Q: What does GW (G0W0@PBE) give for TiSrO₃ [R3m]?
A: The calculated bandgap is 3.45 eV.
Experiment gives TiSrO3 (Pm-3m) a band gap of 3.2 eV (powder, photoelectrochemical photocurrent spectrum).

Q: What does GW (G0W0@PBE) give for ZrOS [P3m1]?
A: The calculated bandgap is 3.01 eV.

Q: What does PBE0@PBE give for Mo₄SSe₇ [Pm] (-2% strain applied along the [100] axis)?
A: The calculated bandgap is 2.03 eV.

Q: What does revTPSS give for Mn₂NCl [P3m1] (spin-polarized, FM)?
A: The calculated bandgap is 0.00 eV.

Task: estimate the HSE06@PBE result for ZnGeO₃ ilmenite (biaxially strained by +0.5% in the (101̄0) plane).
Answer: calculated bandgap 3.82 eV

Q: What does rev-vdW-DF2 give for GeInSb₃Te₇ [P3m1] (in the GeBiSb₃Te₇ lattice)?
A: The calculated bandgap is 0.00 eV.

Task: estimate the PBE0@PBE result for a sheet of HfZrS4 (+3% uniaxial strain in its plane, at right angles to a shortest lattice vector, other dimensions held).
Answer: calculated bandgap 2.96 eV

Q: What does r2SCAN give for Ca₂KRbF₆ [Fm3̄m]?
A: The calculated bandgap is 7.23 eV.

Q: What does PBEsol give for Al₄GaAs₅ [R3m]?
A: The calculated bandgap is 1.23 eV.

Q: What does PBE give for Pb₂NaS₆I [Fm3̄m]?
A: The calculated bandgap is 0.00 eV.

Q: What does r2SCAN give for MgGe₂ZrO₅ [P3m1]?
A: The calculated bandgap is 1.29 eV.

Task: estimate the rSCAN result for TiOsP [P-62m] (-3% biaxial strain in the (10-10) plane, other dimensions held).
Answer: calculated bandgap 0.00 eV
Experiment gives unstrained TiOsP (C22 (Fe2P type), P-62m) a band gap of 0 eV (a metal, no gap).